Computed values

UNBr (uranium nitride bromide) (space group P6<sub>3</sub>/mmc) was studied in r2SCAN+rVV10, where its crystal density equals 9.11 g/cm3, its E<sub>compound</sub> − E<sub>competing</sub> phases equals 335 meV atom⁻¹ and its cohesion energy equals 5.59 eV/atom.
Sr<sub>2</sub>OI<sub>2</sub> (space group Ibam) was studied in G0W0 with spin-orbit coupling, where its calculated bandgap equals 5.14 eV.
CeRhSi (space group P2<sub>1</sub>3) was studied in r2SCAN, where its maximum on-site magnetic moment equals 0.94 Bohr magnetons, its J<sub>s</sub> equals 0.00 T, its absolute value of the spin polarization at E<sub>F</sub> equals 0.0 % and its lowest energy among non-FM spin configurations, referenced to FM equals -2 meV per magnetic atom.
Ba2Cr2Se3S (space group Pm) was studied in PBE, where its volume per atom equals 27.9 Å³/atom.
Within r2SCAN, Y<sub>5</sub>Co<sub>2</sub>Zn<sub>4</sub> (space group P2/m) is found to have a calculated bandgap of 0.00 eV.
Y2MgS4 (space group Cmc21) was studied in r2SCAN, where its crystal density equals 3.62 g/cm3, its E<sub>compound</sub> − E<sub>competing</sub> phases equals 20 meV atom⁻¹ and its cohesion energy equals 5.29 eV/atom. Experimentally, it has a density of 3.63 g/cm³ (MnY2S4 type, X-ray).
TiBe2Ge (space group I4/mmm) was studied in r2SCAN, where its net spin moment equals 0.00 μB/atom.
Within r2SCAN, chalcopyrite copper aluminium disulphide is found to have a volume per atom of 18.4 Å³/atom. Experiment gives it a volume of 18.38 Å³/atom (diffraction).
Li<sub>2</sub>Ni<sub>3</sub>Co<sub>2</sub>O<sub>8</sub> (space group P-1) was studied in r2SCAN+U, where its formation energy equals -1.34 eV/atom.
Within HSE06, LaSb<sub>2</sub>O<sub>5</sub>N (space group Cm) is found to have a formation energy of -1.70 eV/atom.
Within r2SCAN, Zr<sub>7</sub>Be<sub>2</sub>Te<sub>2</sub> (space group C2/m) (spin-unpolarized) is found to have a formation energy of -0.45 eV/atom.
Ba<sub>2</sub>SrZr<sub>3</sub>O<sub>9</sub> (space group P6<sub>3</sub>/m) was studied in r2SCAN, where its formation energy equals -3.52 eV/atom.
Within HSE06, Li<sub>4</sub>H(NH<sub>2</sub>)<sub>3</sub> (space group P1) is found to have a volume per atom of 8.5 Å³/atom.
Within r2SCAN+rVV10, Bi (elemental bismuth) (space group Pbcm) is found to have a crystal density of 10.38 g/cm3, an E<sub>compound</sub> − E<sub>competing</sub> phases of 104 meV atom⁻¹, a cohesion energy of 2.44 eV/atom and an electronic DOS g(E<sub>F</sub>) of 0.36 per eV per atom. In the lab, Bi (A7, R-3m) shows a density of 9.8 g/cm³ (293 K). In the lab, Bi (R-3m) shows a cohesive energy of 2.146 eV per atom (enthalpy of atomization at 298 K).
NiCoF<sub>6</sub> (space group R-3) was studied in r2SCAN, where its bulk modulus B<sub>0</sub> equals 53 GPa.
Within r2SCAN, Be2B2O5 (space group Ima2) is found to have a formation energy of -2.62 eV/atom.
Ta3Nb3InSn (space group R3) was studied in PBE, where its formation energy equals -0.01 eV/atom.
Within r2SCAN, LiRe<sub>2</sub>O<sub>6</sub> (space group P4<sub>2</sub>/mnm) is found to have a formation energy of -1.78 eV/atom.
IrSi3BAs4 (space group P1) was studied in HSE06, where its calculated smallest valence-to-conduction band separation at the same k-point equals 2.25 eV.
AgBI<sub>4</sub> (space group I222) was studied in r2SCAN+rVV10, where its crystal density equals 4.90 g/cm3 and its cohesion energy equals 2.64 eV/atom.
Within HSE06, CaAuSb (space group P6<sub>3</sub>/mmc) is found to have a calculated bandgap of 0.00 eV.
Within r2SCAN+rVV10, RbNiO<sub>2</sub> (space group Pmmn) is found to have a volume per atom of 14.8 Å³/atom.
CoHf(BO<sub>3</sub>)<sub>2</sub> (space group R-3) (double counting: following, kelvin: 600) was studied in PBEsol+DMFT at 600 K, paramagnetic, where its PM-phase electronic gap within DMFT equals 4.7 eV, its maximum persistent local moment μ<sub>loc</sub> (one Cartesian component, paramagnetic DMFT) equals 2.9 Bohr magnetons and its largest DMFT instantaneous on-site magnetic moment (z component) equals 2.91 Bohr magnetons.
YBO<sub>3</sub> (yttrium orthoborate) (space group R-3c) (temperature: 1200) was studied in PET-MAD corrected by r2SCAN, by classical dynamics at 300 K, where its linear thermal expansion coefficient at 300 K from molecular dynamics with a DFT-corrected potential equals 3.9 ×10⁻⁶ K⁻¹.
AgI<sub>2</sub> (space group R-3m) was studied in HSE06, where its calculated bandgap equals 0.97 eV.
Within r2SCAN, LiSbO<sub>3</sub> (lithium metaantimonate) (space group R-3) (temperature: 300, carriers: electrons, doping: 19) is found to have an electronic contribution to the dielectric constant as entered in AMSET of 3.4.
Within r2SCAN, ScF<sub>3</sub> (scandium(III) fluoride) (space group Pm-3m) is found to have a crystal density of 2.59 g/cm3, an E<sub>compound</sub> − E<sub>competing</sub> phases of -4220 meV atom⁻¹ and a cohesion energy of 5.92 eV/atom. Measurements on ScF3 (Pm-3m) find a density of 2.5 g/cm³ and a cohesive energy of 5.86 eV per atom (heats of formation).
Within r2SCAN, YbBeO<sub>2</sub> (space group I-42d) is found to have a crystal density of 8.56 g/cm3, an E<sub>compound</sub> − E<sub>competing</sub> phases of 250 meV atom⁻¹ and a cohesion energy of 5.70 eV/atom.
Fe8P (space group R-3) (transition: Curie) was studied in PBE force theorem, Monte Carlo, where its T<sub>C</sub> from force-theorem J<sub>ij</sub> equals 1164 K.
Within r2SCAN, K<sub>2</sub>NaAlAs<sub>2</sub> (space group Ibam) is found to have a crystal density of 2.84 g/cm3, an E<sub>compound</sub> − E<sub>competing</sub> phases of -62 meV atom⁻¹ and a cohesion energy of 2.75 eV/atom. Experimentally, K2NaAlAs2 (Ibam) has a density of 2.85 g/cm³ (orthorhombic, X-ray density).
Within r2SCAN, layered perovskite distrontium titanate is found to have a high-frequency dielectric constant ε<sub>∞</sub> (r2SCAN) of 4.55. In the lab, it shows an electronic permittivity of 4.5 (powder, infrared reflectivity fit).
BaPtO3 (space group P6_3/mmc) was studied in HSE06, where its calculated smallest valence-to-conduction band separation at the same k-point equals 3.76 eV.